First-principles data

ordered Si₀.₅Ge₀.₅(100) slab (Iba2, No. 45), 10.2 Å film, hydrogen-capped | rev-vdW-DF2 | electron affinity: 4.2 eV
vanadium aluminum carbide MAX phase (P6₃/mmc, No. 194), Vac_V×, 32-atom cell | PBEsol | density of states within about 0.4 eV of the Fermi level: 0.549 states/eV per atom
NbYSe₄ (P2/m, No. 10), two-dimensional crystal, 1 layer | PBE+D3(BJ) | mean distance to the nearest neighbour: 2.634 Å | height between the outermost atoms: 3.254 Å | lattice constant a: 3.692 Å | lattice constant b: 6.680 Å
BiRh₂ (Fm3̄m, No. 225), V_Bi×, 24-atom cell, Rh-rich | SevenNet-0 (machine-learned potential) | defect formation energy: 2.2 eV
ordered W₀.₂₅Mo₀.₇₅O₃ (Pm, No. 6) | rVV10 | bulk modulus: 61 GPa
ordered Hf₀.₇₅Zr₀.₂₅O₂ (Amm2, No. 38), V_O× (site 5 of 6), 24-atom cell | HSE06@PBE | calculated widest gap near the Fermi level: 3.635 eV | calculated gap between filled and empty levels: 2.263 eV
wurtzite boron phosphide | LDA | volume: 11 Å³/atom; vs expt.: BP (F-43m): volume 11.77 Å³/atom (diffraction)
rocksalt yttrium arsenide (Fm3̄m, No. 225), Hᵢ×, 32-atom cell, Y-rich | PBEsol | defect formation energy: 0.7 eV
ordered Sn₀.₂₅Ge₀.₇₅ (P3m1, No. 156) | PBEsol | density of states within about 0.4 eV of the Fermi level: 0.116 states/eV per atom | highest zone-centre vibration of the computed cell: 266.6 cm⁻¹
δ-titanium nitride(110) slab, 9.0 Å film | BLYP (remark: doubtful: it includes the strain energy of another functional's geometry) | surface energy: 2.2 J/m2
MoTi₂CN₂ (P6̄m2, No. 187), P_N, 1 in 8 | PBE | density of states within about 0.4 eV of the Fermi level: 0.566 states/eV per atom
Cu₂Co, thin (0001)-oriented layer, about 13 Å thick ({111} on the underlying cubic axes), with Mg for the outermost Cu | PBE | work function: 4.2 eV
W3S5Se, neutral W vacancy (next to 4 S and 2 Se) in a sheet, 27-atom cell | HSE06 (remark: doubtful: the moment doesn't fit the electron count, so bands are partly filled on this k-mesh) | calculated widest gap near the Fermi level: 0.812 eV | calculated gap between filled and empty levels: 0.000 eV | net spin moment of the cell: 1 μB | largest spin moment on one atom: 0.247 μB
ordered Ta₀.₅Nb₀.₅(010) slab (Cmme, No. 67), 7.0 Å film | SevenNet-0 (machine-learned potential) | surface energy: 2.4 J/m2
tin monosulfide(010) slab (Pnma, No. 62), 8.0 Å film | HSE03 | electron affinity: 3.9 eV; vs expt.: SnS (Pnma): electron affinity 3.65 eV (single crystal, 300 K, XPS and IPES)
Cd4Zn2S3Se3 (P3m1), neutral Cd vacancy (site 4 of 4), 36-atom cell | PBEsol+D3 (remark: doubtful: the moment doesn't fit the electron count, so bands are partly filled on this k-mesh) | net spin moment of the cell: 1.177 μB | largest spin moment on one atom: 0.272 μB
ordered W₀.₇₅Mo₀.₂₅S₂ (Cm, No. 8), two-dimensional crystal, 1 layer | PBE+D3(BJ) | electron affinity: 3.9 eV
ordered Sn₀.₅Ge₀.₅ (Pmma, No. 51) | PBE | density of states within about 0.2 eV of the Fermi level: 0.088 states/eV per atom
2H-AlAuO₂ | PBE | lattice constant a: 2.939 Å | lattice constant c: 12.42 Å | density: 9.150 g/cm³ | mean distance to the nearest neighbour: 1.997 Å | shortest distance between two atoms: 1.946 Å
ordered Cd₀.₅Hg₀.₅Se₀.₅Te₀.₅ (R3m, No. 160), Sb_Se, 1 in 7 | LDA (remark: doubtful) | net spin moment of the cell: 0.000 μB | largest spin moment on one atom: 0.000 μB
rocksalt lead selenide(001) slab, 12.2 Å film | HSE03 | calculated band gap: 1.2 eV; vs expt.: bulk PbSe (rocksalt, Fm-3m): band gap 0.26 eV (direct)
Al₄Ni₃Pt (P4/mmm, No. 123) | WC (remark: doubtful: it includes the strain energy of another functional's geometry) | energy of formation: -0.7 eV/atom
ordered W₀.₄Mo₀.₆S₀.₆Se₁.₄ (Cm, No. 8), two-dimensional crystal, 1 layer | PET-OMAD-S+D3(BJ) (machine-learned potential) | cleavage energy: 0.9 J/m2
AlGaInAs₃ (P3m1, No. 156) | PBE | bulk modulus: 55 GPa